| Crystal | Symmetry | System | Theory | Result | experiment |
|---|---|---|---|---|---|
| ZrO$_{2}$ | P4$_{2}$/nmc, No. 137 | +1% uniaxial strain parallel to [001] | GLLB-SC | calculated E$_{g}$ (direct) 7.352 eV | ZrO2 (tetragonal, P42/nmc): smallest direct gap = 5.87 eV (film, nanostructure, 5 nm layers in Al2O3 nanolaminate, Al2O3 absorption subtracted, optical transmission and reflection) |
| YScO$_{4}$ | Cm, No. 8 | at p = 3 GPa | r2SCAN | calculated E$_{g}$ (direct) 4.210 eV | - |
| Cd$_{2}$Hg$_{2}$ZnSe$_{5}$ | Cm, No. 8 | +0.75% (001) biaxial strain | LC-ωPBE | calculated E$_{g}$ (direct) 5.359 eV; strain-induced change in total energy 0.698 meV per atom; mean in-plane stress (negative in compression) 0.564 GPa | - |
| PbMgSSe | P$\bar{4}$m2, No. 115 | - | HSE06 | calculated E$_{g}$ (direct) 1.558 eV | - |
| Ba2BiTaO6 | C2/m | +3% biaxial strain in the (100) plane, other dimensions held | r2SCAN-L | calculated E$_{g}$ (direct) 2.726 eV | Ba2BiTaO6 (R-3): band gap = 3.2 eV (film, 40 nm, optical absorption) |
| AsF$_{4}$ | P1, No. 1 | at p = 3 GPa | HSE06+D3(BJ) | calculated E$_{g}$ (direct) 7.089 eV | - |
| Li2SnGeTe4 | Fmm2 | - | HSE06 | calculated E$_{g}$ (direct) 0.934 eV | - |
| ScIn$_{2}$AlN$_{4}$ | Cmmm, No. 65 | -3% uniaxial strain parallel to [001] | revTPSS | calculated E$_{g}$ (direct) 1.190 eV | - |
| Sn4STe3 | C2/m | on the lattice of Pb4STe3 | HSE06 | calculated E$_{g}$ (direct) 0.413 eV | - |
| MgCd$_{5}$S$_{3}$Se$_{3}$ | P3m1, No. 156 | - | CAM-B3LYP | calculated E$_{g}$ (direct) 4.459 eV | - |
| VPtGa | F$\bar{4}$3m, No. 216 | lattice fixed to that of TaPtGa | HSE06 | calculated E$_{g}$ (direct) 1.265 eV | - |
| ZnSnP$_{2}$ | P$\bar{4}$m2, No. 115 | +1.6% equibiaxial strain in (001), other strain components zero | CAM-B3LYP | calculated E$_{g}$ (direct) 3.579 eV | unstrained ZnSnP2 (chalcopyrite, I-42d): band gap = 1.66 eV (at Γ) |